Simulation summary

- RuWO5 [P4/mmm]: HSE06 magnetization M 0.2 μ_B/atom
- L12 Fe₃Ni: PBEsol (remark: doubtful) magnetization M 1.5 μ_B/atom
- Ag2 Co1 Li4 O4 [P4₂/nmc, no. 137]: r2SCAN magnetization M 0.3 μ_B/atom
- Fe₃C (triiron carbide) [Cmcm, no. 63], at p = 6 GPa: PBEsol magnetization M 1.2 μ_B/atom; vs experiment: Fe3C (cementite, Pnma) at ambient pressure: saturation moment per atom = 1.2 μB (291 K, average per Fe atom at 18 C)
- Fe3 Ni3 Sn2 [P6̄m2, no. 187]: PBE magnetization M 0.9 μ_B/atom
- Co1 Mg1 O2 [P3m1, no. 156]: PBE+U (remark: not the ground state) magnetization M 0.8 μ_B/atom
- Co1 Ni1 Pd1 Ru1 [Pmmm, no. 47]: PBEsol magnetization M 1.0 μ_B/atom
- Co3 Fe4 [R3, no. 146]: r2SCAN magnetization M 2.3 μ_B/atom
- SnReS3Se [P3m1]: PBEsol magnetization M 0.1 μ_B/atom
- MnAl [Pm-3m]: r2SCAN magnetization M 1.7 μ_B/atom
- ordered Mg₀.₅Zn₁.₅CuO₃ [R3, no. 146]: PBEsol magnetization M 0.2 μ_B/atom
- A-site-ordered perovskite CaMn₃V₄O₁₂: PBE magnetization M 0.9 μ_B/atom
- C1 Mn4 P2 [P6̄2m, no. 189]: PBE magnetization M 1.0 μ_B/atom
- SrMnPb2 [P4/nmm]: HSE06 magnetization M 0.0 μ_B/atom
- CoCO₃ (cobaltous carbonate) [R3̄c, no. 167], -1.5% strain applied along the [0001] axis: PBE+U magnetization M 0.0 μ_B/atom
- La2 Mg1 Mo1 O6 [R3̄, no. 148]: r2SCAN magnetization M 0.2 μ_B/atom
- Ni1 Pd1 [P3̄m1, no. 164]: LDA magnetization M 0.5 μ_B/atom
- Li6MnO4 [P42/nmc]: r2SCAN magnetization M 0.5 μ_B/atom
- Ba2 O6 Ru1 Ta1 [P4/mmm, no. 123], under biaxial strain of +2% in the (001) plane: PBEsol magnetization M 0.1 μ_B/atom
- MnTiCl6, sheet: r2SCAN magnetization M 0.6 μ_B/atom
- Fe2 O8 W1 Zr1 [Amm2, no. 38]: HSE06 (remark: not the ground state) magnetization M 0.8 μ_B/atom
- B27 iron monoboride, under biaxial strain of -1.5% in the (001) plane: PBEsol magnetization M 0.6 μ_B/atom; vs experiment: unstrained FeB (Pnma): saturation moment per atom = 0.56 μB (extrapolated to 0 K)
- TiTe (titanium(II) telluride) [Fm3̄m, no. 225]: PBEsol (remark: not the ground state) magnetization M 0.3 μ_B/atom
- CdI2-type FeBr2 [P-3m1]: r2SCAN magnetization M 0.0 μ_B/atom; vs experiment: saturation moment per atom = 1.416 μB (in a saturating field, 4.2 K, magnetization above the metamagnetic transition at 3.15 T)